Calculated properties

PET-OMAD-S+D3(BJ) (machine-learned potential) predicts that ScSbTe3 (P3m1, No. 156) has a single-crystal elastic constant C11 of 42.18 GPa, a single-crystal elastic constant C12 of 18.25 GPa, a single-crystal elastic constant C13 of 23.80 GPa, a single-crystal elastic constant C33 of 64.93 GPa and a single-crystal elastic constant C44 of -30.18 GPa.
DFT-PBEsol gives zinc-blende InSb (remark: without LO-TO splitting) a top zone-centre optical mode of 173 1/cm. Measurements on it find a highest zone-centre phonon of 180 cm⁻¹ (zinc blende, Raman spectroscopy).
DFT (LDA) gives HfZrO4 (P-4m2, No. 115) a calculated VBM–CBM gap of 4.16 eV.
vdW-DF-C09 predicts that AgCuIn4 (I422) has a lowest optical-branch frequency at the BZ center (negative for an imaginary mode) of 67.54 1/cm.
GFN1-xTB (tight binding) gives SnGe2 (P3m1, No. 156) a volume per atom of 26.9 Å³/atom.
DFT-PBEsol predicts that α-Ga2O3 (R-3c) (+1.6% biaxial strain in the (0001) plane) has a directionally averaged hole effective mass (harmonic mean) of 1.557 m_0, a strain energy per atom of 6.733 meV/atom and an average in-plane stress (tensile positive) of 7.066 GPa.
PBE+D3(BJ) predicts that SnTe2 (P63mc, No. 186) has a volume per atom of 30.5 Å³/atom.
MACE-MPA-0 (machine-learned potential) predicts that NbVGa6 (C2/m, No. 12) has a lowest optical-branch frequency at the BZ center (negative for an imaginary mode) of 85.23 1/cm.